Compound  Symmetry  Theory  Result  experimental value
VCo3  P6_3/mmc  r²SCAN0  μ_spin(V) 2.54 μ_B; μ_spin(Co) 2.15 μ_B  -
L21 Ni2VSn  -  MS2  μ_spin(V) 0.91 μ_B  -
vanadium oxymonochloride  Pmmn  BEEF-vdW  μ_spin(V) 1.55 μ_B  ordered moment 1.3 μB (for V, roughly, at 2 K, by neutron diffraction, on a powder)
Rh2VSn  I4/mmm  BLYP  μ_spin(V) 1.36 μ_B  -